1. Ba$_2$NiCuAs$_2$ in P-6m2: PET-OMat-S (machine-learned potential) elastic modulus C$_{44}$ 27.36 GPa, ν$_H$ 0.275, longitudinal sound velocity v$_l$ (polycrystalline) 3.952 km s⁻¹, speed of sound (shear waves, polycrystal) 2.201 km s⁻¹, elastic-constant Debye temperature T$_D$ 249.5 K
2. boron bromide (BBr$_3$) in P6$_3$/m, at 3 GPa: r²SCAN+D3(BJ) calculated band gap E$_g$ 3.7 eV
3. BaMg$_3$O$_4$ in Cmmm: PBEsol+D3(BJ) atomic volume 12 A^3/atom
4. AuIrSe$_2$ in R-3m: PET-OMat-S (machine-learned potential) elastic modulus C$_{44}$ 14.41 GPa, ν$_H$ 0.360, longitudinal sound velocity v$_l$ (polycrystalline) 3.629 km s⁻¹, speed of sound (shear waves, polycrystal) 1.695 km s⁻¹, elastic-constant Debye temperature T$_D$ 199.8 K
5. Cr$_4$Mg in I4/m: RPA@r²SCAN heat of formation 0.3 eV atom⁻¹
6. Ca$_2$MgSe$_3$ in Immm: PBEsol low-frequency dielectric constant 17
7. Ti$_3$Mo$_5$ in Im-3m: HSE06 calculated band gap E$_g$ 0.0 eV
8. InGaSb$_2$O$_8$ in P-1: HSE06 longitudinal sound velocity v$_l$ (polycrystalline) 7.045 km s⁻¹, speed of sound (shear waves, polycrystal) 3.874 km s⁻¹, elastic-constant Debye temperature T$_D$ 569.9 K
9. Ca$_3$Sb$_2$S$_4$Te$_2$ in R-3m: MACE-MPA-0+D3(BJ) (machine-learned potential) modulus of rigidity (Hill average) 27.07 GPa, E$_{VRH}$ 67.80 GPa, elastic modulus C$_{11}$ 87.63 GPa, elastic modulus C$_{12}$ 25.18 GPa, elastic modulus C$_{13}$ 29.04 GPa, elastic modulus C$_{33}$ 70.06 GPa
10. L12 Co$_3$Pt: HSEsol (remark: without LO-TO splitting) maximum zone-center phonon frequency (no LO-TO splitting) 265 cm^-1
11. MgCd$_2$HgSe$_4$ in I-42m, +2.4% biaxial strain in the (001) plane, other dimensions held: r2SCAN strain energy per atom 10.30 meV/atom, average in-plane stress (tensile positive) 2.302 GPa
12. MgCd4Se5 in I-4m2: r2SCAN directionally averaged hole effective mass (harmonic mean) 0.328 m₀
13. Ba$_2$LiAuO$_4$ in P4/mmm: SevenNet-l3i5 (machine-learned potential) heat of formation -1.8 eV atom⁻¹
14. RbF$_2$ in I4/mmm: HSE06 electronic density of states near the Fermi level (within about 0.2 eV) 1.256 states/eV per atom, Fermi velocity averaged over the Fermi surface 1.385 10⁵ m/s
15. AgCu$_2$Al in P-6m2: TPSS electronic density of states near the Fermi level (within about 0.2 eV) 0.215 states/eV per atom, Fermi velocity averaged over the Fermi surface 9.622 10⁵ m/s
16. cubic perovskite BaNbO3 in Pm-3m: AM05 atomic volume 14 A^3/atom; vs experiment: volume 13.18 Å³/atom (diffraction)
17. Mg$_2$Rh$_4$GaSi in P4/mmm: PBEsol electronic density of states near the Fermi level (within about 0.2 eV) 0.183 states/eV per atom, modulus of rigidity (Hill average) 95.82 GPa, E$_{VRH}$ 245.6 GPa, elastic modulus C$_{11}$ 316.8 GPa, elastic modulus C$_{12}$ 125.0 GPa, elastic modulus C$_{13}$ 123.4 GPa
18. Pd$_3$Ni$_3$Ge$_2$Si in P-62m: HISS+SOC electronic density of states near the Fermi level (within about 0.2 eV) 0.187 states/eV per atom
19. CdIn$_2$S$_2$Se$_2$ in C2: r²SCAN+D3(BJ) electron band mass 0.18 m₀
20. YScO$_4$ in Cm, at 6 GPa: HSE06+BSE E$_b$^exc of the direct-exciton ground state 1.032 eV, lowest bright exciton energy 4.562 eV, RI at 589 nm (incl. excitons) 2.121
21. ordered Hf$_{0.5}$Zr$_{0.5}$Li in P4mm: r²SCAN+SOC electronic density of states near the Fermi level (within about 0.2 eV) 0.519 states/eV per atom, Fermi velocity averaged over the Fermi surface 3.127 10⁵ m/s
22. Ag$_2$InBiCl$_6$ in R3, on the lattice of Na2InBiCl6: r2SCAN lowest zone-center optical phonon frequency (negative if imaginary) 37.34 cm^-1, average electronic part of the relative permittivity 4.061, isotropically averaged refractive index n(λ → ∞) 2.015, birefringence Δn (n$_e$ − n$_o$) -0.017
23. orthorhombic perovskite yttrium indate: r2SCAN directionally averaged hole effective mass (harmonic mean) 1.191 m₀
24. Sr$_2$N$_2$H in C2/c: r2SCAN lattice constant a 13.42 angstrom, cell length b 4.250 angstrom, c lattice constant 6.593 angstrom, mass density 3.768 g/cm³, average distance from each atom to its closest neighbor 2.001 angstrom, β (conventional cell) 106.7 °